{"compound": "Ca2Hf7O16", "space_group": "R-3, No. 148", "method": "r²SCAN", "V/N [Å3/atom]": 12.2, "measured": "volume 12.21 Å³/atom (diffraction)"}
{"compound": "ThPtSi3", "space_group": "I4mm", "method": "r²SCAN", "V/N [Å3/atom]": 17.8}